1. PtPd5V2 (I4/mmm): HSE06 (remark: not the ground state; without LO-TO splitting) highest-frequency Γ mode without LO–TO splitting 244 1/cm
2. SnRh (P63/mmc): LDA (remark: without LO-TO splitting) highest-frequency Γ mode without LO–TO splitting 215 1/cm
3. δ-Pd2Al3 (P-3m1), at 4.5 GPa: PBEsol (remark: without LO-TO splitting) highest-frequency Γ mode without LO–TO splitting 359 1/cm
4. Cu4CdSrO6 (Pmm2), (001) biaxial strain, ε = +1.2%: MACE-MPA-0 (machine-learned potential) (remark: without LO-TO splitting) highest-frequency Γ mode without LO–TO splitting 541 1/cm
5. AuSn2 (R-3m), +1.5% shear strain between [11-20] and [0001]: PBEsol (remark: without LO-TO splitting) highest-frequency Γ mode without LO–TO splitting 111 1/cm
6. Sn2Si3C4Ge (P3m1), +1% uniaxial strain along [11-20], other dimensions held: PBEsol (remark: without LO-TO splitting) highest-frequency Γ mode without LO–TO splitting 796 1/cm
7. ordered Mo0.375W0.625 (I-4m2): PBEsol (remark: without LO-TO splitting) highest-frequency Γ mode without LO–TO splitting 246 1/cm
8. In4As2NP (Cm), under an applied pressure of 2 GPa: r²SCAN (remark: without LO-TO splitting) highest-frequency Γ mode without LO–TO splitting 474 1/cm
9. Lu2N (I41/amd): r²SCAN (remark: without LO-TO splitting) highest-frequency Γ mode without LO–TO splitting 416 1/cm
10. cinnabar (HgS), (0001)-plane biaxial strain: +3%, cell clamped out of plane: rev-vdW-DF2 (remark: without LO-TO splitting) highest-frequency Γ mode without LO–TO splitting 327 1/cm; vs experimental value: unstrained HgS (P3121): highest zone-centre phonon 342 cm⁻¹ (Raman and infrared spectroscopy)
11. SnSr3Li4SiN6 (Cm): r²SCAN (remark: without LO-TO splitting) highest-frequency Γ mode without LO–TO splitting 798 1/cm
12. Cs2NaGaF6 (Fm-3m): vdW-DF-cx (remark: without LO-TO splitting) highest-frequency Γ mode without LO–TO splitting 483 1/cm